DFT results

Calculations on Ba$_{2}$SrSi$_{6}$N$_{2}$O$_{12}$ (P3, no. 143) with DFT (r2SCAN) yield a volume per atom of 13.4 A^3/atom. Calculations on TiTaSi$_{4}$ (Amm2, no. 38) with DFT-PBE yield a volume per atom of 14.7 A^3/atom. Calculations on BaAg$_{2}$TiSe$_{4}$ (I222, no. 23) with DFT-PBEsol yield a volume per atom of 25.9 A^3/atom. Calculations on Cs$_{3}$TlPb$_{4}$Br$_{12}$ (Pm, no. 6) with DFT-PBE yield a volume per atom of 39.3 A^3/atom. Calculations on HfZrTi2O8 (P2) with PET-MAD-S 1.6 (machine-learned potential) yield a volume per atom of 12.8 A^3/atom. With DFT-PBE, we obtain for InHClF (Pmmm, no. 47) a volume per atom of 20.4 A^3/atom. As measured, CuZr2 (I4/mmm) has a volume of 19.33 Å³/atom (diffraction). Calculations on CuZr$_{2}$ (C2/m, no. 12) with EAM (force field) yield a volume per atom of 19.5 A^3/atom. With MACE-MPA-0 (machine-learned potential), we obtain for SbAsTa$_{2}$O$_{8}$ (P1, no. 1) a volume per atom of 13.8 A^3/atom. Calculations on ordered WS$_{0.5}$Se$_{1.5}$ (C2/m, no. 12) with PET-OMat-S+D3(BJ) (machine-learned potential) yield a volume per atom of 19.4 A^3/atom. With PET-OMat-S (machine-learned potential), we obtain for ordered Ge$_{2}$Sn$_{0.5}$Si$_{0.5}$N$_{4}$ (R3m, no. 160) a volume per atom of 10.5 A^3/atom. In the lab, NaF (Fm-3m) shows a volume of 12.44 Å³/atom (303 K, diffraction). Calculations on B1 sodium fluoride with r²SCAN+rVV10 yield a volume per atom of 11.9 A^3/atom. With PET-MAD-S 1.6 (machine-learned potential), we obtain for Al$_{3}$Zn (Pm-3m, no. 221) a volume per atom of 15.8 A^3/atom. Calculations on Al$_{4}$As$_{2}$S$_{3}$ (P-6m2, no. 187) with PET-OMAD-S (machine-learned potential) yield a volume per atom of 19.5 A^3/atom. Calculations on Li$_{4}$SO (P4/mmm, no. 123) with PET-OMat-S+D3(BJ) (machine-learned potential) yield a volume per atom of 10.9 A^3/atom. Calculations on RuIr$_{3}$Si$_{8}$ (Cmmm, no. 65) with MACE-MPA-0 (machine-learned potential) yield a volume per atom of 15.6 A^3/atom. With DFT-PBEsol, we obtain for Sr3CdGe4Si (Cm) a volume per atom of 24.3 A^3/atom. With DFT-PBE, we obtain for ordered Sn$_{0.75}$Ge$_{0.25}$ (P-4m2, no. 115) a volume per atom of 33.2 A^3/atom. Calculations on Hf$_{2}$GeN$_{2}$O$_{3}$ (Cmc2$_{1}$, no. 36) with DFT-PBEsol yield a volume per atom of 13.1 A^3/atom. With DFT-PBEsol, we obtain for Na$_{3}$LiAgCl$_{3}$Br$_{2}$ (Imm2, no. 44) a volume per atom of 21.9 A^3/atom. Calculations on ordered Zr$_{0.5}$Ti$_{0.5}$Si (Pmn2$_{1}$, no. 31) with DFT (LDA) yield a volume per atom of 15.5 A^3/atom. Experimentally, Sb2Se3 (Pnma) has a volume of 27.09 Å³/atom (diffraction). Calculations on orthorhombic antimony(III) selenide with rev-vdW-DF2 yield a volume per atom of 27.4 A^3/atom. Experiment gives CuInO2 (R-3m) a volume of 13.60 Å³/atom (diffraction). With PET-OMat-S+D3(BJ) (machine-learned potential), we obtain for delafossite copper indium oxide (R-3m, no. 166) a volume per atom of 13.9 A^3/atom. Calculations on ordered InAl$_{0.5}$Ga$_{0.5}$ZnO$_{4}$ (R3m, no. 160) with DFT-PBE yield a volume per atom of 11.8 A^3/atom. Calculations on Ga2AsSb (Pmc21) with PW91 yield a volume per atom of 26.8 A^3/atom. With DFT (LDA), we obtain for NbVSn$_{2}$O$_{8}$ (Immm, no. 71) a volume per atom of 11.5 A^3/atom. With DFT-PBE, we obtain for ordered Cd$_{0.5}$Zn$_{0.5}$ (P-6m2, no. 187) a volume per atom of 19.0 A^3/atom. Calculations on CdZnO2 (P3m1) with AM05 yield a volume per atom of 14.0 A^3/atom. With PBE+D3(BJ), we obtain for Sb$_{3}$GaSe$_{2}$Te$_{4}$ (Cm, no. 8) a volume per atom of 28.5 A^3/atom. With SevenNet-0 (machine-learned potential), we obtain for ordered Na$_{0.5}$Li$_{0.5}$NbO$_{3}$ (R3, no. 146) a volume per atom of 12.0 A^3/atom. Experiment gives Pd (Fm-3m) a volume of 14.71 Å³/atom (diffraction). With DFT-PBE, we obtain for face-centered cubic palladium a volume per atom of 15.3 A^3/atom. With EAM (force field), we obtain for AgCu$_{2}$Al$_{3}$ (P2/m, no. 10) (remark: doubtful: it relaxed to a cell whose proportions differ from the given one's by over 8%) a volume per atom of 15.3 A^3/atom. Calculations on ordered InSb$_{0.75}$As$_{0.25}$ (P-43m, no. 215) with CHGNet 0.3.0 (machine-learned potential) yield a volume per atom of 34.6 A^3/atom.